crystal	space group	theory	remark	volume per atom [Å3/atom]	measured
orthorhombic CsTbCdSe3	No. 63	revPBE+D3	-	30.9	volume 31.23 Å³/atom (153 K, diffraction)
orthorhombic perovskite silver metaniobate	No. 57	revPBE+D3	-	12.3	volume 12.15 Å³/atom (292 K, diffraction)
Cs2Cd3Te4	Ibam	revPBE+D3	-	37.6	volume 37.08 Å³/atom (diffraction)
orthorhombic Re2P	No. 62	optB86b-vdW	-	13.7	volume 13.62 Å³/atom (diffraction)
TlBiTe2	R-3m	vdW-DF2	-	40.4	-
SrTa2O6	Pnma	revPBE+D3	-	13.3	volume 13.12 Å³/atom (diffraction)
Tl2S	R3	r2SCANh	-	30.7	volume 28.91 Å³/atom (diffraction)
tetragonal dicobalt boride	No. 140	PET-OMATPES (a learned potential that was trained on r2SCAN), at its own relaxed structure and not DFT's	-	8.6	volume 8.85 Å³/atom (diffraction)
Ba2TiO4	P21/c	r2SCAN+D4	-	17.6	volume 17.61 Å³/atom (diffraction)
Tl2CeP2S7	P21/c	optB86b-vdW	-	25.0	volume 25.06 Å³/atom (175 K, diffraction)
monoclinic K2Sn2S5	No. 15	revPBE	-	29.5	-
Gd2O3	Ia-3	r2SCAN0	-	15.7	volume 15.70 Å³/atom (diffraction)
bcc elemental chromium	-	r2SCAN+rVV10	-	12.8	volume 11.99 Å³/atom (diffraction)
V	Im-3m	DFT-PBE	-	13.4	volume 13.82 Å³/atom (diffraction)
orthorhombic lithium perchlorate	No. 62	B3LYP	-	12.5	volume 11.91 Å³/atom (173 K, diffraction)
triclinic ruthenium tetraphosphide	-	DFT-r2SCAN	-	15.6	volume 15.44 Å³/atom (diffraction)
orthorhombic molybdenum(III) bromide	No. 59	PET-OMat (a learned potential that was trained on PBE), at its own relaxed structure and not DFT's	in space group P6_3/mcm	35.6	volume 28.53 Å³/atom (diffraction)
HoMnO3	P63cm	LAK	-	12.6	volume 12.43 Å³/atom (diffraction)
monoclinic Rb3Nb2AsSe11	No. 9	vdW-DF3-opt2	-	28.6	volume 29.12 Å³/atom (diffraction)
monoclinic AlVTe2O8	No. 14	DFT-PBEsol	-	12.7	volume 13.05 Å³/atom (298 K, diffraction)
rhombohedral NaYbS2	No. 166	DFT-PBEsol	-	21.5	volume 21.68 Å³/atom (293 K, diffraction)
triclinic Ba2B10O17	No. 2	PBE0	it relaxed far from the starting structure	10.9	volume 10.64 Å³/atom (296 K, diffraction)
Cs2MgGe3Se8	P212121	DFT-PBEsol	-	30.8	volume 30.95 Å³/atom (293 K, diffraction)
B2 LaAg	-	B3LYP	-	29.6	volume 26.58 Å³/atom (diffraction)
wolframite indium orthotantalate	-	vdW-DF-cx	-	12.1	volume 11.98 Å³/atom (diffraction)
titanium(III) nitride	-	DFT-PBEsol	-	9.3	volume 9.49 Å³/atom (diffraction)
orthorhombic calcium dihydride	-	r2SCANh	-	11.8	volume 11.98 Å³/atom (diffraction)
Ca2Ge	Pnma	SCAN	-	27.5	Ca2Ge (P63mc): volume 31.39 Å³/atom (diffraction)
tetragonal Nd4InSbS9	No. 96	r2SCANh	-	24.3	volume 23.53 Å³/atom (293 K, diffraction)
wurtzite-stannite Li2CdGeS4	-	rVV10	-	21.6	volume 21.10 Å³/atom (296 K, diffraction)
CaC2-type LuC2	I4/mmm	HSE06+D3	-	12.4	-
orthorhombic diruthenium trisilicide	-	optB88-vdW	-	14.1	volume 13.45 Å³/atom (diffraction)